Computed values

monoclinic Ga8Te5Se3 (Pm, #6), Pm configuration, 47% heteroatomic pairs / HSE06+D3 (remark: doubtful: the cell may not be fully relaxed) / calculated Eg: 1.19 eV
Pb3ZnSe2Te2 (Pmm2) / r2SCAN / calculated Eg: 0.74 eV
Lu4Ge3 (I-43d), at 1.5 GPa / r2SCAN / calculated Eg: 0.00 eV
orthorhombic HfZr6In (Amm2, #38), +0.8% [001] uniaxial strain / HSE12s / calculated Eg: 0.00 eV
monoclinic C12H28NiP2Se4 (P21/c, #14), pressure: 1.5 GPa / DD-RSH-CAM / calculated Eg: 5.49 eV
tetragonal CrGeAl2 (I4/mmm, #139), pressure: 20 GPa / r2SCAN / calculated Eg: 0.00 eV
alpha-AgGaO2 (R-3m) / r2SCAN / calculated Eg: 1.07 eV [lab value: optical gap = 2.38 eV (optical onset)]
orthorhombic Cd4N2Se (Cmcm, #63), lattice fixed to that of Ca4N2Se / PBEsol / calculated Eg: 0.00 eV
hexagonal Mg2AgAl (P63/mmc, #194) / HSE06 / calculated Eg: 0.00 eV
orthorhombic Ti3VSiC2 (Cmcm, #63), lattice fixed to that of HfTi3SiC2 / r2SCAN+SOC / calculated Eg: 0.00 eV
monoclinic Sc2P2Se3Te3 (Pm, #6), pressure: 4 GPa / GW (G0W0 from HSE06) (remark: doubtful) / calculated Eg: 0.45 eV
α-perfluoromethane, +0.5% biaxial strain parallel to (001) / rVV10 / calculated Eg: 9.00 eV
IrRuNi4Al6 (I4mm) / HSE06 / calculated Eg: 0.00 eV
cubic Pb2FeH6 (Fm-3m, #225) / PBEsol+DMFT / calculated Eg: 0.71 eV
Ba2Ru3O8 (C2/m) / HSE06 / calculated Eg: 0.00 eV
double perovskite Ba2CdWO6 (Fm-3m), at 6 GPa / TASK / calculated Eg: 3.78 eV